Computed values

crystal, space group, method, mean atomic volume [Å³ per atom], measured
cubic double perovskite Sr2ScTaO6, -, r²SCAN, 13, -
Sc3Zn4Ge2, #189, r²SCAN, 17, -
ilmenite-type sodium niobate, #148, r²SCAN, 13, volume = 12.83 Å³/atom (diffraction)
USnSe3, P21/m, r2SCAN+rVV10, 27, -
Cu4Au, #12, r²SCAN, 13, -
MgFe4(PO4)4, P1, r2SCAN+U, 15, -
YNi9Zn2, #166, r²SCAN, 13, -
Na2SbAsTe4, #10, r2SCAN+rVV10, 30, -
YbB2O4Cl, #2, r²SCAN, 13, -
Mg3RuGa2, #71, r²SCAN, 18, -
Hf5B6, #65, r²SCAN, 12, -
Ba3HfRu2O9, P63/mmc, r²SCAN, 14, -
FeNiPt3, #15, r²SCAN, 14, -
CuPtTeO6, #15, r2SCAN+U, 11, -
Li4AmAs2, #166, r²SCAN, 18, -
ScNiSi, #62, r²SCAN, 15, volume = 14.81 Å³/atom (diffraction)